According to DFT-PBE, a 2D sheet of Sb₂SeTe₂ has an E_vac − E_CBM of 4.41 eV.
According to DFT-PBE, manganese tetraboride (Immm) (antiferromagnetic order between adjacent (110) planes) (remark: doubtful: it includes the strain energy of another functional's geometry) has an energy difference ΔE with respect to the ferromagnetically initialised state of 50.11 meV per Mn atom.
At the EAM (force field) level, ZrTaCu₂ (Pmma) (remark: doubtful: it relaxed to a cell whose proportions differ from the given one's by over 8%) shows a lowest Γ-point phonon frequency excluding acoustic modes (imaginary reported as negative) of -54.88 cm⁻¹.
At the DFT-r2SCAN level, BaSn₅ (P6/mmm) (remark: without LO-TO splitting) shows a top zone-centre optical mode of 127 cm⁻¹.
At the optB88-vdW level, TiCoSi (Pnma) (-1.5% uniaxial strain along [010]) (remark: doubtful: the average over energy may be far from the value at the Fermi level itself, and can even change the other way) shows an electronic DOS in a window of about ±0.4 eV centered on the Fermi energy of 0.808 states/eV per atom.
At the DFT-PBE level, Hf₂CN (Fd3̄m) shows an electronic DOS in a window of about ±0.4 eV centered on the Fermi energy of 0.220 states/eV per atom.
According to PET-OMat-S (machine-learned potential), Ni₂PAs (Amm2) (uniaxial strain ∥ [010]: +4.5%) has a V/N of 13.7 Å3/atom.
At the DFT-PBEsol level, Pt₃Cd₃Sn₂ (Pmm2) shows an a of 4.282 Å, a unit-cell parameter b of 6.039 Å, a length of lattice vector c of 5.936 Å, a mass density of 12.55 g cm⁻³ and an average nearest-neighbor distance ⟨dNN⟩ of 2.791 Å.
At the PBE+D3(BJ) level, SbInSe₂Te (R3m) shows a lowest Γ-point phonon frequency excluding acoustic modes (imaginary reported as negative) of 44.55 cm⁻¹.
According to DFT-PBE, NbCrSi (P6̄2m) has a V/N of 14.1 Å3/atom.
At the DFT-r2SCAN level, Nb₂CN (P3̄m1) (P3̄m1-type order, 25% pairs of dissimilar atoms) shows an electronic DOS in a window of about ±0.4 eV centered on the Fermi energy of 0.386 states/eV per atom.
According to DFT-PBEsol, AgCuAs₂S₂ (Pmn2₁) (-1.5% strain along [100], no Poisson relaxation) has a calculated band gap of 0.00 eV.
At the DFT (LDA) level, Ge₃S₂Se (P3̄m1) shows a Hill shear modulus of 53.62 GPa, a Hill-averaged Young's modulus of 129.5 GPa, an elastic stiffness constant C11 of 141.8 GPa, an elastic stiffness constant C12 of 29.64 GPa, an elastic stiffness constant C13 of 50.77 GPa and an elastic stiffness constant C33 of 119.4 GPa.
At the DFT (LDA) level, KO₃Cl phase II (R3m) shows a V/N of 14.3 Å3/atom. Experimentally, KO3Cl (P21/m) has a volume of 17.05 Å³/atom (diffraction).
According to DFT-PBE, MnPtAl₄ (I422) (keeping the MnCuAl₄ lattice) has an average nearest-neighbor distance ⟨dNN⟩ of 2.550 Å and a Pt-site bond length averaged over the 10 nearest neighbours of 2.565 Å.
At the DFT-PBEsol level, InGaSe₂ (P6̄m2) shows a calculated band gap of 0.40 eV.
At the revTPSS level, rosiaite-type calcium metaantimonate shows a V/N of 13.6 Å3/atom. As measured, it has a volume of 13.27 Å³/atom (294 K, diffraction).
At the DFT-PBEsol level, TiBiFe₂O₆ (R3) (uniaxial strain ∥ [0001]: -0.8%) shows a magnetic moment per atom of 0.01 Bohr magnetons per atom.
At the r²SCAN+rVV10 level, AgScNb2O7 (I-4m2) (at 2.5 GPa) shows a V/N of 13.6 Å3/atom.
At the DFT-PBE level, Mg4VN4 (P-43m) (+1.2% biaxial strain in the (001) plane) shows a magnetic moment per atom of 0.11 Bohr magnetons per atom.
At the DFT-PBEsol level, CaPbSn2O6 (Pmm2) (remark: without LO-TO splitting) shows a top zone-centre optical mode of 755 cm⁻¹.
According to rev-vdW-DF2, CuSn₃O₄ (P4/mmm) has a V/N of 15.7 Å3/atom.
At the PET-OMat-S (machine-learned potential) level, TaNbMo₂Al₁₂ (Pmmm) shows a V/N of 15.6 Å3/atom.
According to DFT (LDA), PZT 50/50 (P4mm) has a calculated band gap of 1.65 eV.
At the GFN1-xTB (tight binding) level, Cu (I4/mmm) (remark: doubtful: the cell is unstable against strain in DFT) shows an elastic stiffness constant C11 of 64.42 GPa, an elastic stiffness constant C12 of 78.45 GPa, an elastic stiffness constant C13 of 68.25 GPa, an elastic stiffness constant C33 of 90.73 GPa and an elastic stiffness constant C44 of 29.41 GPa.
At the DFT-PBEsol level, a sheet of SnSSe (-1.2% biaxial strain in its plane) (remark: doubtful) shows an E_vac − E_CBM of 5.04 eV.
At the DFT-PBE level, 2H-silicon carbide (+1.5% [11̄00]/[0001] shear strain) shows a direction-averaged hole mass mh (harmonic mean) of 0.695 m_0, an E_strain of 1.119 meV/atom and a shear component of the stress tensor of 2.274 GPa. In experiments on unstrained SiC (4H, P63mc), the hole mass is 1 m_e (300 K).
According to r²SCAN+D3(BJ)-ATM, Mg₂CdZn₂S₅ (Imm2) has a V/N of 21.6 Å3/atom.
At the DFT-PBE level, Co₄GeSi (P6̄m2) (keeping the Pd₄GeSi lattice) shows a calculated band gap of 0.00 eV.
At the rev-vdW-DF2 level, Ge₄SSe₃ (Pm) (-1.6% (001) biaxial strain) shows an a of 4.301 Å, a unit-cell parameter b of 3.778 Å, a length of lattice vector c of 10.94 Å, a mass density of 5.229 g cm⁻³, an average nearest-neighbor distance ⟨dNN⟩ of 2.535 Å and a shortest center-to-vertex distance in the S coordination polyhedron of 2.441 Å.
According to DFT-PBEsol, B2 ScAl (Pm-3m) (-2.4% biaxial strain in the (001) plane) has a mass density of 3.226 g cm⁻³, an average nearest-neighbor distance ⟨dNN⟩ of 2.889 Å, a shortest center-to-vertex distance in the Al coordination polyhedron of 2.889 Å, a longest Al bond length in the first coordination shell of 2.889 Å and a strain perpendicular to the (001) plane of 4.176 %.
At the r²SCAN+rVV10 level, In₃Ga₂P₂As₃ (R3m) (+0.5% (0001) biaxial strain) shows an E_strain of 0.541 meV/atom and a mean in-plane normal stress in the tension-positive convention of 0.697 GPa.